First-principles data

tetragonal Ga₃RhLa in I4mm, no. 107
functional: DFT-r2SCAN
volume: 19.8 Å³/atom

wurtzite HgS in P63mc
functional: MACE-MPA-0 (machine-learned potential)
volume: 27.2 Å³/atom
experiment: HgS (F-43m): volume = 25.05 Å³/atom (diffraction)